Simulation summary

Task: estimate the PBEsol result for TaRu2In (#123).
Answer: volume 15.8 Å³ per atom

Q: What does r2SCAN give for Nb2WB6 (#166)?
A: The volume is 9.1 Å³ per atom.

Q: What does PBEsol give for V3Cr3W2 (#5) (remark: doubtful: it relaxed to a cell whose proportions differ from the given one's by over 8%)?
A: The volume is 12.9 Å³ per atom.

Q: What does PBEsol give for BaSrNiMoO6 (#216)?
A: The volume is 12.3 Å³ per atom.

Q: What does MACE-MPA-0 (machine-learned potential) give for Pt3Ni5 (#160)?
A: The volume is 13.1 Å³ per atom.

Q: What does PET-OMAD-S (machine-learned potential) give for LaCuHf2N4 (Cmcm)?
A: The volume is 12.4 Å³ per atom.

Q: What does r2SCAN give for CaRuO3 (#167) (remark: doubtful)?
A: The volume is 11.4 Å³ per atom.
Measurements on CaRuO3 (Pnma) find a volume of 11.29 Å³/atom (diffraction).

Q: What does PBEsol give for Ti5Ga3 (#140)?
A: The volume is 15.7 Å³ per atom.
Experiment gives Ti5Ga3 (P63/mcm) a volume of 16.55 Å³/atom (diffraction).

Q: What does PBEsol give for Pb2O3 (#148)?
A: The volume is 16.7 Å³ per atom.
Experimentally, Pb2O3 (P21/c) has a volume of 15.28 Å³/atom (diffraction).

Q: What does PET-OMat-S (machine-learned potential) give for BaPtIn3 (#107)?
A: The volume is 27.9 Å³ per atom.

Q: What does PBEsol give for TiAl2 (#141)?
A: The volume is 15.6 Å³ per atom.
Experimentally, TiAl2 (Cmmm) has a volume of 16.09 Å³/atom (diffraction).

Task: estimate the vdW-DF3-opt2 result for Li8O2Br3Cl (#38).
Answer: volume 14.5 Å³ per atom

Q: What does r2SCAN give for MnPt4CoNi3 (Imm2)?
A: The volume is 13.3 Å³ per atom.

Q: What does r2SCAN give for SmRu2Si2 (#139)?
A: The volume is 17.3 Å³ per atom.

Task: estimate the HSE06 result for RbGaPH (#156).
Answer: volume 21.6 Å³ per atom

Q: What does r2SCAN give for ScRh2Si2 (#139)?
A: The volume is 15.4 Å³ per atom.

Task: estimate the PET-OMAD-S (machine-learned potential) result for Ga8Al3 (#12) (remark: doubtful: it relaxed to a cell whose proportions differ from the given one's by over 8%).
Answer: volume 17.1 Å³ per atom

Task: estimate the r²SCAN+D3(BJ)-ATM result for In2S3 (#70).
Answer: volume 22.7 Å³ per atom
As measured, In2S3 (R-3c) has a volume of 21.83 Å³/atom (diffraction).

Q: What does HSE06 give for BaZnSe2 (#84)?
A: The volume is 35.7 Å³ per atom.

Task: estimate the PET-OMat-S (machine-learned potential) result for Ti3Co4Al (#69).
Answer: volume 12.9 Å³ per atom

Task: estimate the r2SCAN result for LuCuSi (P63/mmc).
Answer: volume 17.4 Å³ per atom
As measured, it has a volume of 17.33 Å³/atom (diffraction).

Q: What does PET-OMAD-S (machine-learned potential) give for Al2AsN (#8)?
A: The volume is 15.5 Å³ per atom.

Task: estimate the MACE-MPA-0 (machine-learned potential) result for Ti2Co (#139).
Answer: volume 14.4 Å³ per atom
When Ti2Co (Fd-3m) is measured, the volume is 12.70 Å³/atom (diffraction).

Task: estimate the PBEsol result for In4GaAsSb4 (Imm2).
Answer: volume 32.1 Å³ per atom